NaAg₂InCl₆ (R3, #146) by DFT (r2SCAN) → mean atomic volume 24 Å³/atom
Sr₄Ir₄AlSnSi₂ (I4mm, #107) by DFT-PBEsol → mean atomic volume 23 Å³/atom
ordered GaTe₀.₂₅Se₀.₂₅S₀.₅ (Cm, #8) by HSE06+D3 → mean atomic volume 25 Å³/atom
Ag₂HgGeS₃Te (Cm, #8), +3% (001) biaxial strain by hybrid DFT (HSE06) → mean atomic volume 26 Å³/atom
PbCd₄S₃Se₂ (C2/m, #12) by PET-OMat-S (machine-learned potential) → mean atomic volume 23 Å³/atom
Na2MgCl4 (Cmmm) by DFT (r2SCAN) → mean atomic volume 24 Å³/atom
MgCoMn₃O₈ (P6₃mc, #186) by r2SCAN0 (remark: not the ground state) → mean atomic volume 10 Å³/atom
wurtzite-derived Mg₂PN₃, under uniaxial strain of -0.5% in the [001] direction by r2SCAN+D3(BJ) → mean atomic volume 11 Å³/atom; vs expt.: unstrained Mg2PN3 (Cmc21): volume 10.87 Å³/atom (diffraction)
Cu3Au-type HfPt₃ by BEEF-vdW → mean atomic volume 17 Å³/atom; vs expt.: HfPt3 (P63/mmc): volume 15.83 Å³/atom (diffraction)
ferroelectric LiTaO3 (R3c), +1.6% biaxial strain in the (10-10) plane by DFT-PBEsol → mean atomic volume 11 Å³/atom; vs expt.: unstrained LiTaO3 (R3c): volume 10.56 Å³/atom (diffraction)
Bi₂ScAlO₆ (R3, #146) by DFT (r2SCAN) → mean atomic volume 12 Å³/atom
Zn6S2TeSe3 (P1), -0.75% uniaxial strain along [001] by MACE-MPA-0 (machine-learned potential) → mean atomic volume 23 Å³/atom
Sr₂CaSe₃ (P3̄m1, #164) by SCAN → mean atomic volume 29 Å³/atom
In2Ga2PSb3 (Cm), at 3 GPa by DFT (r2SCAN) → mean atomic volume 28 Å³/atom
Ta4Nb2Mo3W3 (I4/mmm) by MS0 → mean atomic volume 16 Å³/atom
9R-barium ruthenate (R3̄m, #166), under uniaxial strain of +1.6% in the [0001] direction by DFT-PBEsol → mean atomic volume 14 Å³/atom; vs expt.: unstrained BaRuO3 (R-3m): volume 13.78 Å³/atom (diffraction)
Pd₄AuCuSn₂ (Amm2, #38) by DFT (r2SCAN) → mean atomic volume 16 Å³/atom
ordered Cs₂CaTe₁.₅S₀.₅ (Cm, #8) by DFT (r2SCAN) → mean atomic volume 47 Å³/atom
ordered In₀.₆Ga₀.₄P₀.₆As₀.₄ (Imm2, #44), +1% (001) biaxial strain by r2SCAN+D4 → mean atomic volume 24 Å³/atom
ordered Cd₀.₈Hg₀.₂S₀.₈Se₀.₂ (R3m, #160) by DFT-PBEsol → mean atomic volume 25 Å³/atom
SrMgCu2Cd2 (P-3m1) by DFT-PBEsol → mean atomic volume 21 Å³/atom
Zr₃Si₅ (P6̄2m, #189) by DFT-PBEsol → mean atomic volume 16 Å³/atom
Ca₂CrN₂ (C2/m, #12) by DFT-PBEsol → mean atomic volume 15 Å³/atom
PdAl (P2₁3, #198) by DFT (r2SCAN) → mean atomic volume 14 Å³/atom